We ran WC on cubic CdF2 (-4.5% axial strain in the [110] direction) (remark: doubtful) and found that its direction-averaged hole mass mh (harmonic mean) is 2.171 m₀. When TaN (tantalum nitride) (I41md) ((001) biaxial strain, ε∥ = +2%, ε⊥ = 0) is calculated with r²SCAN, the average electron effective mass is 0.52 m₀. When hexagonal HgO (+1.5% (0001) biaxial strain) is calculated with HSE06@PBE, the theoretical Eg (direct) is 2.445 eV. When Al2B3N2P3 (Cm) ([010] axis strained by +3%, remaining dimensions unchanged) is calculated with LDA (remark: doubtful), the E(ε) − E(0) is 10.15 meV/atom. When TaTe2 (tantalum telluride) (P63/mmc) is calculated with LDA, the density of states N(E) averaged over approximately EF ± 0.4 eV is 0.579 states/eV per atom. When a sheet of InGaTe2 is calculated with PBEsol, the in-plane ⟨Y2D⟩ is 48.88 N/m. Experimentally, LiOH (P4/nmm) has a volume of 9.08 Å³/atom (diffraction). We ran PBEsol+D3(BJ)-ATM on LiOH (P4/nmm) and found that its cell volume per atom is 8.2 Å^3/atom. When WSeTe (P-6m2) (+1% (0001) biaxial strain) is calculated with vdW-DF-cx, the theoretical band gap Eg is 0.51 eV. When Ce2ZrSe6 (P-3m1) is calculated with SevenNet-0 (machine-learned potential) (remark: doubtful: it relaxed to a cell whose proportions differ from the given one's by over 8%), the ΔEf is -1.47 eV atom⁻¹. When Ta3NbN4O4 (Cm) (-1% biaxial strain in the (100) plane) is calculated with PBEsol, the direction-averaged hole mass mh (harmonic mean) is 1.112 m₀. When ordered Ba0.5Ca0.5RuO3 (Imm2) is calculated with LDA, the net magnetization is 0.26 Bohr magnetons per atom. We ran r²SCAN on ordered Na0.25Cs0.75H (Pmmm) and found that its theoretical band gap Eg is 2.04 eV.